With DFT-PBEsol, we obtain for tetragonal PbSn4Te5 in I4/mmm, No. 139 a density of 6.935 g/cm³, a mean distance to the nearest neighbour of 3.140 Å, a lattice constant a of 4.473 Å, a lattice constant c of 31.59 Å and a mean distance from the Te site to its 6 nearest neighbours of 3.162 Å.

Calculations on double perovskite Ba2ZnMoO6 with DFT-PBE yield a density of 6.430 g/cm³, a mean distance to the nearest neighbour of 2.152 Å, a lattice constant a of 8.191 Å and a mean distance from the Mo site to its 6 nearest neighbours of 1.939 Å. Measurements on Ba2ZnMoO6 (Fm-3m) find a = 8.103 Å.

Calculations on trigonal ordered In0.5Al0.5P0.5As0.5 in P3m1, No. 156 with DFT-PBE yield a density of 4.130 g/cm³, a mean distance to the nearest neighbour of 2.488 Å, a lattice constant a of 4.114 Å, a lattice constant c of 20.39 Å and a mean distance from the Al site to its 4 nearest neighbours of 2.474 Å.

Calculations on triclinic ordered Sc0.5Al0.5BN2 in P1, No. 1 (P1 chemical order, 67% hetero-pairs) with DFT-PBEsol (remark: doubtful: the cells may differ in a second way, such as a distortion that only some of them made, so their differences needn't come from the stated change) yield a density of 2.874 g/cm³, a mean distance to the nearest neighbour of 1.579 Å, a lattice constant a of 5.519 Å, a lattice constant b of 5.840 Å and a lattice constant c of 8.414 Å.